Computed values

Compound	Symmetry	System	Theory	Remark	Result	measured
β-Mg₂Si	-	-	LDA	-	incompressibility 59 GPa	bulk modulus = 55 GPa
MgAg2	Fd-3m	-	PBEsol	-	density 7.076 g/cm³; average nearest-neighbor distance 2.867 Å; unit-cell parameter a 7.667 Å; ⟨d⟩ from the Ag site to its 6 NNs 2.711 Å	-
SnSiO4	Ima2	-	MACE-MPA-0 (machine-learned potential)	-	lowest q = 0 optical phonon frequency ν_opt (minus sign if imaginary) -124.1 1/cm	-
TlAuO₂	P6₃/mmc	-	SevenNet-0 (machine-learned potential)	-	volume per atom 17 Å³ per atom	-
Sn₃HfO₈	Pmmm	-	PBE	-	calculated band gap 1.0 eV	-
Na3AsSe3	R3c	-	PBEsol	-	ΔEf -0.8 eV/atom	-
MnIr₂F₁₂	I4̄2d	-	PBE+U	-	volume per atom 16 Å³ per atom	-
TiSe	P6₃/mmc	ε_biax = +2.4% in the (0001) plane, all other strains zero	SevenNet-l3i5 (machine-learned potential)	without LO-TO splitting	maximum zone-center phonon frequency (no LO-TO splitting) 177 1/cm	-
ordered In₀.₇₅Ga₀.₂₅Se₀.₇₅S₀.₂₅	P3m1	-	HSE06@PBE	-	calculated min. direct gap 1.035 eV	-
In₂O	Pn3̄m	-	PBE	-	lowest q = 0 optical phonon frequency ν_opt (minus sign if imaginary) -87.07 1/cm	-
InZnLu₆C₂	P4/mmm	-	PET-MAD-S 1.6 (machine-learned potential)	-	elastic tensor component C44 63.95 GPa	-
hexagonal Gd₂O₃	-	-	PBE	-	polycrystalline shear modulus in the Voigt-Reuss-Hill approximation 40.06 GPa; VRH-averaged elastic modulus E 109.3 GPa; elastic tensor component C11 227.1 GPa; elastic tensor component C12 133.9 GPa; elastic tensor component C13 90.44 GPa; elastic tensor component C33 160.1 GPa	Gd2O3 (C2/m): shear modulus = 58.8 GPa (polycrystal, room-temperature moduli extrapolated linearly to zero porosity); Gd2O3 (phase not stated): Young's modulus = 124 GPa (ceramic, containing about 2% Tb, sintered at 1500 C)
CoTi	Pm3̄m	under biaxial strain of +0.75% in the (001) plane	PET-OMat-S (machine-learned potential)	without LO-TO splitting	maximum zone-center phonon frequency (no LO-TO splitting) 216 1/cm	-
TiWN2	P-6m2	-	PBE	-	volume per atom 10 Å³ per atom	-
Zr₂PbSrO₆	Pmm2	under uniaxial strain of +0.5% in the [010] direction	PBEsol	-	maximum first-shell O–neighbour separation r_max 2.223 Å; mean strain normal to the load axis -0.139 %	-
Cu2ZnSnSe4	I-42m	-1% uniaxial strain along [001]	PBEsol	-	elastic strain energy 0.309 meV/atom; tension-positive uniaxial stress -0.409 GPa	-
VMo₂TiTe₈	Pm	under biaxial strain of -1.2% in the (001) plane	vdW-DF-cx	-	density of electronic states g(E) within roughly 0.4 eV on either side of the Fermi level 0.505 states/eV per atom	-
Ba2MgB6O12	R-3	at 4.5 GPa	PBEsol	-	calculated min. direct gap 5.774 eV	-
TiSn2O6	C2	-	MACE-MPA-0 (machine-learned potential)	-	volume per atom 13 Å³ per atom	-
ordered Cd₀.₆₂₅Hg₀.₁₂₅Zn₀.₂₅Se	P3m1	under uniaxial strain of +1% in the [0001] direction	PBE	-	volume per atom 28 Å³ per atom	-
BiFe2AlO6	R3	+1.2% shear strain between [1-100] and [0001]	LDA	-	calculated min. direct gap 0.714 eV	-
Si₇Ge₄Sn₃	Cm	-	GFN1-xTB (tight binding)	-	polycrystalline shear modulus in the Voigt-Reuss-Hill approximation 33.45 GPa; VRH-averaged elastic modulus E 87.37 GPa; Hill-averaged Poisson ratio 0.306; hardness (Vickers, empirical estimate) 5.051 GPa; polycrystalline longitudinal elastic wave velocity vl 5.412 km s⁻¹; polycrystalline transverse sound velocity 2.862 km s⁻¹	-
Cs2AgGaCl6	P-3m1	+0.8% uniaxial strain along [0001]	PBE	-	unit-cell parameter a 7.401 Å; cell parameter along the c axis 6.790 Å; density 3.382 g/cm³; average nearest-neighbor distance 2.707 Å; smallest first-neighbour distance of silver 2.782 Å; maximum first-shell Ag–neighbour separation r_max 2.782 Å	-
ordered Cd₀.₆Hg₀.₄S₀.₄Te₀.₆	Cm	-	r2SCAN	-	calculated band gap 0.3 eV	-